## Co1 O6 Pd1 Sr1 (space group P3̄1m), -2% [0001] uniaxial strain
optPBE-vdW results
remark: doubtful: a missing or small moment may come from starting with too little spin, or none
density of states N(E) averaged over approximately E_F ± 0.4 eV: 0.697 states/eV per atom
DOS spin polarization near E_F: -19.46 %

## Bi2 Ni1 O6 (space group P4₂/mnm), collinear AFM, moments changing sign from one (001) plane to the next
BEEF-vdW results
density of states N(E) averaged over approximately E_F ± 0.4 eV: 0.356 states/eV per atom
maximum local spin moment: 1.384 μ_B

## Ge1 Ir4 Si1 (space group Pmn2₁), under +5.4% shear between [100] and [001]
LDA results
density of states N(E) averaged over approximately E_F ± 0.4 eV: 0.534 states/eV per atom

## Al1 Au2 Cu1 Te4 (space group Aem2), under 1.5 GPa
GGA-PBEsol results
density of states N(E) averaged over approximately E_F ± 0.4 eV: 0.500 states/eV per atom

## TaNbWMo (space group P4222)
HSE06 results
density of states N(E) averaged over approximately E_F ± 0.4 eV: 0.636 states/eV per atom

## Ca4Ag4Bi3Sb (space group I4mm)
optB86b-vdW results
density of states N(E) averaged over approximately E_F ± 0.4 eV: 0.119 states/eV per atom

## B1 Pt4 U1 (space group P6/mmm)
HSE06 results
density of states N(E) averaged over approximately E_F ± 0.4 eV: 0.317 states/eV per atom
DOS spin polarization near E_F: 10.61 %
maximum local spin moment: 2.034 μ_B

## Cr6 Hf1 P4 (space group P6̄m2)
r²SCAN results
density of states N(E) averaged over approximately E_F ± 0.4 eV: 0.956 states/eV per atom
arithmetic mean of the Voigt and Reuss shear moduli: 96.73 GPa
polycrystalline Young's modulus (Hill): 254.9 GPa
single-crystal elastic constant C11: 357.3 GPa
single-crystal elastic constant C12: 200.4 GPa
single-crystal elastic constant C13: 172.3 GPa

## C₁₂H₁₂Br₄CuN₂ (space group P1̄)
r2SCAN+D3(BJ) results
density of states N(E) averaged over approximately E_F ± 0.4 eV: 0.086 states/eV per atom

## La1 Mn2 N1 Si2 (space group Cmmm), -0.5% [100] uniaxial strain
GGA-PBEsol results
density of states N(E) averaged over approximately E_F ± 0.4 eV: 0.696 states/eV per atom
maximum local spin moment: 1.842 μ_B
strain energy E_s: 0.302 meV atom⁻¹
applied uniaxial stress (σ > 0 for tension): -1.417 GPa

## Sn3Pt2Te10 (space group P-3m1)
rev-vdW-DF2 results
density of states N(E) averaged over approximately E_F ± 0.4 eV: 0.499 states/eV per atom

## Ag1 Bi2 Hg1 Sr2 (space group P3m1), biaxial ε_∥ = -1.5%, (0001) plane
MS1 results
density of states N(E) averaged over approximately E_F ± 0.4 eV: 0.244 states/eV per atom

## Hf1 P4 Zr3 (space group P3̄m1), P3̄m1 atomic arrangement with 20% mixed pairs
vdW-DF-C09 results
density of states N(E) averaged over approximately E_F ± 0.4 eV: 0.305 states/eV per atom

## Bi3 Co2 La9 Ni1 (space group P3̄m1), +1.2% [11̄00] uniaxial strain
r²SCAN results
remark: doubtful: the cells may differ in a second way, such as a distortion that only some of them made, so their differences needn't come from the stated change
density of states N(E) averaged over approximately E_F ± 0.4 eV: 0.891 states/eV per atom

## As4 Br2 O6 Sr1 (space group I4/mmm)
r²SCAN results
density of states N(E) averaged over approximately E_F ± 0.4 eV: 0.086 states/eV per atom

## Sn4 Te10 V1 (space group P3̄m1), -3% [112̄0] uniaxial strain
r2SCAN+D3(BJ) results
remark: doubtful: it relaxed to a cell whose proportions differ from the given one's by over 8%
density of states N(E) averaged over approximately E_F ± 0.4 eV: 0.461 states/eV per atom
DOS spin polarization near E_F: 20.00 %
maximum local spin moment: 1.978 μ_B
strain energy E_s: 0.981 meV atom⁻¹
applied uniaxial stress (σ > 0 for tension): -1.259 GPa

## MnRuZnGa (space group F-43m), spins parallel
optB86b-vdW results
density of states N(E) averaged over approximately E_F ± 0.4 eV: 0.506 states/eV per atom
DOS spin polarization near E_F: -30.44 %
maximum local spin moment: 3.068 μ_B

## Bi2 Nb1 P2 Ta1 (space group Pm)
mBEEF results
density of states N(E) averaged over approximately E_F ± 0.4 eV: 0.461 states/eV per atom

## Hg1 Pb1 Sn2 Te4 (space group Cmmm)
r²SCAN results
density of states N(E) averaged over approximately E_F ± 0.4 eV: 0.272 states/eV per atom
ΔE vs. P2/m order: 1.904 meV atom⁻¹

## Nb4GaS8 (space group F-43m)
r²SCAN results
density of states N(E) averaged over approximately E_F ± 0.4 eV: 0.500 states/eV per atom

## Ni4 Pd3 Pt1 (space group Cm), FM spin arrangement
r²SCAN results
density of states N(E) averaged over approximately E_F ± 0.4 eV: 0.834 states/eV per atom
DOS spin polarization near E_F: -61.31 %
maximum local spin moment: 0.969 μ_B

## Fe2 Ga1 Hf2 In1 Ir2 (space group P4̄m2)
LDA results
density of states N(E) averaged over approximately E_F ± 0.4 eV: 0.433 states/eV per atom

## Bi1 Co1 Rh2 (space group I4/mmm), uud state
LDA results
density of states N(E) averaged over approximately E_F ± 0.4 eV: 1.109 states/eV per atom
DOS spin polarization near E_F: -13.09 %
maximum local spin moment: 1.497 μ_B
total energy relative to the calculation initialised with parallel magnetic moments: 57.12 meV per Co atom

## Au4 V1 (space group I4/m), spin spiral, turn angle 120°
LDA results
density of states N(E) averaged over approximately E_F ± 0.4 eV: 0.788 states/eV per atom
maximum local spin moment: 1.708 μ_B
E − E(FM start): -10.85 meV per V atom
lab value: Au4 V1 (I4/m): ordered moment = 1 μB (for V, pulsed-field magnetization)